Calculated properties

crystal	symmetry	system	functional	cell volume per atom [Å^3/atom]	experimental value
KCo2Te2	#63	-	r²SCAN	25.3	-
NaLiHgGe	#62	-	r²SCAN	21.0	-
BeB2O4	Cmc21	-	r²SCAN	6.9	-
SnTeO4	#4	-	r2SCAN+rVV10	13.3	-
GeWO5	#26	-	r²SCAN	13.5	-
CaAgBi	#62	-	r2SCAN+rVV10	26.1	-
Zr3Ti2Mn3	#166	-	r²SCAN	17.8	-
LaHf4Mo2	#6	-	r²SCAN	22.9	-
YCu4In	#186	-	r²SCAN	15.4	-
Ge3O5	P21/c	-	r²SCAN	11.6	-
Sc2Ir2B	#15	-	r²SCAN	16.2	-
Cu3Nb2N3S	#1	without spin polarization	r2SCAN+rVV10	12.0	-
Sr3LaWN5	#2	-	r²SCAN	18.1	-
Ti4GaN2	Cmcm	-	r²SCAN	12.3	-
zinc-blende CuI	-	-	r2SCAN+rVV10	26.7	volume 29.08 Å³/atom (diffraction)
Heusler Cu2CoSn	-	-	r²SCAN	14.1	-
Eu3Dy2Si3	P4/mbm	-	r²SCAN	26.3	-
CuCr2O4	I41/amd	-	r2SCAN+U	10.2	volume 10.10 Å³/atom (293 K, diffraction)
CuFeO2	P41212	-	r2SCAN+U	12.4	CuFeO2 (R-3m): volume 11.41 Å³/atom (diffraction)
NaCaNdF6	#143	-	r2SCAN0	12.7	-
LiMgVO4	#63	-	r2SCAN+rVV10	10.6	volume 10.80 Å³/atom (293 K, diffraction)
BiAl2Se5	C2/m	-	r2SCAN+rVV10	26.5	-
CoMn2S3	Cc	-	r2SCAN+rVV10	19.9	-
CaMn2As2	#139	-	r²SCAN	20.4	-
La2Th3	#166	-	r2SCAN+rVV10	32.4	-
VPO5	#59	-	r²SCAN	13.6	VPO5 (Pnma): volume 11.87 Å³/atom (diffraction)
CdMnGeO4	#91	-	r2SCAN+U+rVV10	11.8	-
ordered Sc0.8Ga0.2N	#87	-	r²SCAN	11.0	-
Cu3InO3	#194	-	r²SCAN	15.0	-
Au2HfO5	#43	-	r²SCAN	13.4	-
Cu3Pt2AlIr6S16	#121	-	HSE	17.5	-
Mg2NiP2	#63	-	r2SCAN+rVV10	16.5	-